Calculations on TiPt2S2Se4 [P-3m1, No. 164] (ε_biax = +2% in the (0001) plane, all other strains zero) with LAK yield a theoretical energy gap of 0.00 eV. With r²SCAN, we obtain for Mg2Ni8ZnAu [P-4m2] a crystal density of 8.707 g/cm^3, a nearest-neighbor distance averaged over all atoms of 2.473 Å, a lattice parameter a of 4.722 Å, a c of 6.675 Å and a ⟨d⟩ from the Mg site to its 16 NNs of 2.800 Å. With r²SCAN, we obtain for Nb3Au2 [I4/mmm, No. 139] ((001) in-plane biaxial strain of +0.5%) a lattice parameter a of 3.417 Å, a c of 15.21 Å, a crystal density of 12.58 g/cm^3, a nearest-neighbor distance averaged over all atoms of 2.849 Å, a min. Au–1NN distance of 2.847 Å and a distance from gold to the furthest atom in its first coordination sphere of 3.417 Å. Measurements on unstrained Nb3Au2 (I4/mmm) find a = 3.38, c = 15.18 Å (diffraction). Calculations on Li2UTe3 [C2/m, No. 12] with GGA-PBEsol yield a theoretical energy gap of 0.00 eV.